First-principles data

Zn2SnGeO6 (R3) / rigid-ion Morse (force field) / bulk modulus K: 210 GPa
TaNbSb$_2$ (No. 9) / PET-OMat-S+D3(BJ) (machine-learned potential) / bulk modulus K: 143 GPa
Au (Fm-3m) / AM05 / bulk modulus K: 152 GPa [experimental value: bulk modulus 167 GPa (fcc, 298 K)]
zinc blende CdS / DFT (PBEsol) / bulk modulus K: 61 GPa [experimental value: CdS (P63mc): bulk modulus 62 GPa]